LuB12 (Fm-3m), wavelength: 633, thickness: 10 / r2SCAN, for the best-conducting or the mean polarisation / lowest plasmon energy for the electric field along the most conductive direction or averaged over directions: 1.58 eV
rhombohedral K₂Sr₂Pt (R3̄m, #166) / r2SCAN+rVV10 / mass density: 2.95 g/cm3 / decomposition energy (negative if stable): 61 meV/atom / cohesive energy of the solid: 2.72 eV per atom / density of states at the Fermi level: 0.64 per eV per atom
hexagonal Zr₂NbMoC₄ (P6̄m2, #187) / r²SCAN / E_form: -0.68 eV per atom
tetragonal dimercury difluoride (I4/mmm, #139) / r²SCAN / lowest optical phonon frequency: 43 cm-1 / Reststrahlen band width (Re ε < 0) within 30–330 cm⁻¹: 0 cm-1
ε-molybdic anhydride / r2SCAN+D4 / volume: 12.6 Å³/atom [experiment: MoO3 (Pnma): volume = 12.69 Å³/atom (diffraction)]
hexagonal Nb₂BAs (P6₃/mmc, #194) / linear response in PBEsol / electron-phonon coupling constant λ: 0.30
tetragonal LaRu₂AlGe (I4mm, #107) / r²SCAN / volume: 18.9 Å³/atom
Pd5TlP (P4/mmm) / PBEsol / ρ(300 K): 12.3 uOhm cm
tetragonal RbB₅C (P4mm, #99) / r²SCAN / volume: 10.4 Å³/atom
rhombohedral K₃Au₃P₂ (R3̄m, #166) / r²SCAN / electron effective mass in the lightest direction: 0.30 m_e / electron effective mass in the heaviest direction: 0.70 m_e / electron DOS mass: 1.30 m_e / energy of the next band above the CBM at the same k-point, relative to the CBM: 1.29 eV / minimum energy separation to the next conduction band for states near the CBM: 0.54 eV / minimum eigenvalue of the hole effective-mass tensor: 0.55 m_e
trigonal Li₂HfN₂ (P3̄m1, #164) / HSE06 / net magnetic moment μ: 0.00 μ_B/atom
MgIrSb (F-43m) / r²SCAN / photon-energy span of the optically clear window above the lowest-lying plasmon mode: 0.00 eV / spectral width of the hyperbolic region: 0.00 eV / chroma C*: 4 / lightness L*: 74 / CIELAB a*: -2 / CIELAB yellow-blue coordinate b*: -3
Nb2ReTc (Fm-3m) / r²SCAN / phonon-limited resistivity at 300 K along the most conductive direction (r2SCAN): 4.52 uOhm cm / ratio of the largest to the smallest principal resistivity calculated with r2SCAN: 1 / phonon contribution to the resistivity at 77 K (Ziman formula, r2SCAN meta-GGA): 0.50 uOhm cm / r2SCAN relative temperature coefficient of the electron-phonon resistivity, d(ln ρ)/dT, at 300 K: 0.381 % per K / Drude momentum relaxation time at T = 300 K calculated with r²SCAN: 34.6 fs / ħω_p (r²SCAN): 5.59 eV
rhombohedral CaGa₂P₂ (R3̄m, #166) / PBE / E_form: -0.70 eV per atom
monoclinic LuOAt (C2/m, #12) / r²SCAN / high-frequency dielectric constant: 4.66
GeTe (Imm2) / optB86b-vdW / E_form: -0.10 eV per atom [experiment: GeTe (R3m): formation enthalpy = -33.5 kJ/mol]
rhombohedral Li₄PdH₄ (R3̄m, #166) / r²SCAN / theoretical Eg^dir: 0.77 eV
α-zirconium monosilicide (Pnma, #62) / PBEsol, Reuss's bound at 300 K / Reuss lower bound on the bulk modulus at T = 300 K from GGA-PBEsol: 147 GPa
trigonal Al(TeO₃)F (P3, #143) / r²SCAN / mass density: 3.48 g/cm3 / cohesive energy of the solid: 4.80 eV per atom
hexagonal AcAu₂ (P6/mmm, #191) / PBEsol / electron-phonon-coupling-weighted log-average phonon energy: 6.0 meV / λL (clean limit): 44 nm / ξ0 (clean limit): 3131 nm / λep⟨(ħω)²⟩: 26 meV²
orthorhombic LuSe₃ (Cmcm, #63) / r2SCAN+rVV10 / mass density: 7.70 g/cm3 / decomposition energy (negative if stable): 33 meV/atom / cohesive energy of the solid: 4.45 eV per atom / density of states at the Fermi level: 0.17 per eV per atom
orthorhombic Mg₃Cu₂Sn₃ (Imm2, #44), compare: mixture / PBEsol against the same mixture / PBEsol decomposition energy ΔE_decomp (compound minus competing-phase mixture): 58 meV/atom
tetragonal YRu₂Si₂ (I4/mmm, #139) / PBEsol, Reuss's bound at 300 K / Reuss lower bound on the bulk modulus at T = 300 K from GGA-PBEsol: 158 GPa
cubic Sc₂TcAu (Fm3̄m, #225) / r²SCAN / mass density: 9.02 g/cm3 / decomposition energy (negative if stable): 62 meV/atom / cohesive energy of the solid: 4.98 eV per atom / density of states at the Fermi level: 0.31 per eV per atom
CaPdAs (P-6m2) / PBEsol / thermal pressure coefficient at 300 K (PBEsol): 2.12 MPa/K
hexagonal Pt₃TlB₂ (P6/mmm, #191) / PBEsol / E_form: -0.05 eV per atom
K2NiF4-type Ba₂ZrO₄ / r2SCAN+rVV10 / mass density: 6.08 g/cm3 / decomposition energy (negative if stable): -8 meV/atom / cohesive energy of the solid: 6.57 eV per atom
trigonal K₂Al₂As₂O₇ (P3̄m1, #164) / r2SCAN+rVV10 / phonon energy ħω below which 90% of the lattice screening arises: 106 meV
tetragonal ZnGa₂TiN₄ (P4̄2m, #111), temperature: 300 / Boltzmann equation in PET-MAD, on a structure that the potential relaxed and DFT didn't / mean phonon thermal conductivity κph at 300 K from the Peierls-Boltzmann equation with a learned interatomic potential: 68.80 W m-1 K-1 / largest eigenvalue of the κl tensor at 300 K (MLIP + BTE): 71.09 W m-1 K-1 / Boltzmann-transport lattice thermal conductivity κl along the poorest-conducting direction at 300 K from a machine-learned force field: 67.65 W m-1 K-1 / κL anisotropy (max/min) at 300 K from the phonon BTE with an ML potential: 1.05 / mean lattice contribution to the thermal conductivity at 300 K with all elements monoisotopic (Boltzmann equation, machine-learnt potential): 74.71 W m-1 K-1 / average phonon linewidth as a percentage of frequency at 300 K from a BTE calculation with a machine learning potential (MLP): 0.5 %
tetragonal Ti₂Ga₄Te (P4/nmm, #129) / r2SCAN+rVV10 / E_form: -0.50 eV per atom
orthorhombic Ti₃O₃N₂ (Cmcm, #63) / PBEsol / static εr: 40.6
tetragonal AuGa₅ (I4/mcm, #140) / PBEsol / mass density: 8.40 g/cm3 / density of states at the Fermi level: 0.33 per eV per atom